Simulation summary

r2SCAN+rVV10 predicts that Ge2Sb2SeTe4 (010) [Cm] (8.9-Å-thick slab) (remark: doubtful: it includes the strain energy of another functional's geometry) has a γ_surf of 0.34 J/m².
rVV10 predicts that MgPbSe2 (100) [C2/m] (10.1-Å-thick slab) has an ionization potential of 4.16 eV.
DFT-r2SCAN predicts that B8 magnesium telluride (11-20) (8.4-Å-thick slab) has a γ_surf of 0.24 J/m².
DFT-r2SCAN predicts that HfPtAl (10-10) [P-62m] (6.1-Å-thick slab) has a mean distance to the closest neighbouring atom of 2.624 Å, a slab thickness between the outermost nuclei of 4.608 Å and a shortest interatomic distance of 2.517 Å.
DFT-HSE06 predicts that Pb4Cd2S3Se3 (010) [C2/m] (18.5-Å-thick slab) has a CBM depth below vacuum of 3.62 eV.
HSEsol predicts that nickel(II) tungstate (001) [P21/c] (7.5-Å-thick slab) (remark: doubtful: the cell's symmetry or starting geometry may have kept it from a lower structure) has a theoretical bandgap of 3.12 eV. Experiment gives bulk NiWO4 (monoclinic wolframite, P2/c) a band gap of 3.0 eV (powder, 300 K, optical absorption).
DFT (LDA) gives Ti2CrRh (110) [P4/mmm] (10.6-Å-thick slab) (remark: doubtful) a work function φ of 4.69 eV.
DFT-r2SCAN predicts that the (110) surface of SrZrO3 [C2/c] (11.1 Å film) has a CBM depth below vacuum of 2.07 eV.
DFT-HSE06 predicts that Zr2AuGe2 (100) [P4/mbm] (13.6-Å-thick slab) (remark: doubtful: it includes the strain energy of another functional's geometry) has a γ_surf of 1.67 J/m².
DFT-r2SCAN predicts that Y2Ni3AlSi4 [P-4m2] has a D(E) averaged from about 0.4 eV below to about 0.4 eV above EF of 0.297 states/eV per atom.
PET-MAD-S 1.6 (machine-learned potential) gives WRuB4 [P-6m2] an atomic volume of 9.2 Å^3/atom.
DFT-PBEsol gives WMo10 (100) [C2/m] (4.8-Å-thick slab) a γ_surf of 3.32 J/m².
DFT-r2SCAN gives Co2AgAl4 (11-20) [R3m] (4.2-Å-thick slab) a D(E) averaged from about 0.2 eV below to about 0.2 eV above EF of 0.544 states/eV per atom, a spin polarization near the Fermi level of -17.42 % and a maximum local spin moment of 1.768 μ_B.
r2SCAN+SOC gives TaSn2 (0001) [P6222] (7.4-Å-thick slab) a work function φ of 4.25 eV.
DFT-r2SCAN predicts that an In_Al^0 center (site 1 of 3) in Sc6InAl5 [Immm] (supercell size: 24 atoms) has a D(E) averaged from about 0.4 eV below to about 0.4 eV above EF of 0.512 states/eV per atom.
MACE-MPA-0 (machine-learned potential) gives an I_Se center in a sheet of Bi2S2Se (1 of 7 replaced) an energy of substitution of 0.09 eV.
BEEF-vdW predicts that Co5GeSi4 (110) [P4/m] (9.1-Å-thick slab) has a D(E) averaged from about 0.2 eV below to about 0.2 eV above EF of 0.555 states/eV per atom.
DFT-HSE06 gives the (110) surface of Zn2SnO4 [Cmmm] (9.6 Å film) a mean distance to the closest neighbouring atom of 1.938 Å, a slab thickness between the outermost nuclei of 7.370 Å and a shortest interatomic distance of 1.889 Å.
HISS gives CsLiCl2 (001) [P4/nmm] (9.4-Å-thick slab) a theoretical bandgap of 6.57 eV.
DFT-PBEsol predicts that lutetium orthotantalate [I41/a] has an atomic volume of 11.7 Å^3/atom. As measured, LuTaO4 (P2/c) has a volume of 11.92 Å³/atom (diffraction).
MACE-MPA-0 (machine-learned potential) predicts that a Ga_B center (next to 2 P and 2 Sb) in B4P2AsSb [Pmm2] (1 of 16 replaced) has an energy of substitution of 0.63 eV.
EAM (force field) predicts that AuAg4 [I4/m] has a wavenumber of the lowest-lying optical phonon at the Brillouin zone centre (negative if imaginary) of 91.79 cm⁻¹.
DFT-PBEsol gives CoPt5 [P-62m] a D(E) averaged from about 0.4 eV below to about 0.4 eV above EF of 1.425 states/eV per atom, a spin polarization near the Fermi level of -32.33 % and a maximum local spin moment of 2.131 μ_B.
DFT-PBEsol predicts that Ta4WMo (110) [P4/mmm] (4.5-Å-thick slab) (remark: doubtful) has a D(E) averaged from about 0.2 eV below to about 0.2 eV above EF of 1.319 states/eV per atom.